Calculated properties

| compound | symmetry | system | measured | functional | computed energy band gap [eV] |
|---|---|---|---|---|---|
| Ca2AuGe2 | C2/m | - | - | DFT (PBEsol) | 0.00 |
| Rb2TeCl4Br2 | I4/mmm | - | - | RS-DDH | 3.88 |
| Co3Zn2Sn | P-3m1 | keeping the Co3Zn2Ge lattice | - | DFT-LDA | 0.00 |
| Co3Si | P63/mmc | +3% [0001] uniaxial strain | unstrained Co3Si (phase not stated): band gap = 0 eV (metallic, no gap) | PBEsol+DMFT | 0.00 |
| ZrV2C2 | Immm | on the lattice of ZrNb2C2 | - | r2SCAN meta-GGA | 0.00 |
| Ru5Rh | C2/m | +2.4% (001) biaxial strain | - | HSE06 hybrid DFT | 0.00 |
| SnS | P21/m | - | SnS (orthorhombic, Pnma): band gap = 1.11 eV (single crystal, 77 K, indirect, optical absorption) | HSE06 hybrid DFT | 0.90 |
| Nb2Se3 | P21/m | +3% shear strain between [001] and [010] | unstrained Nb2Se3 (P21/m): band gap = 0 eV (a metal, no gap) | HISS | 0.00 |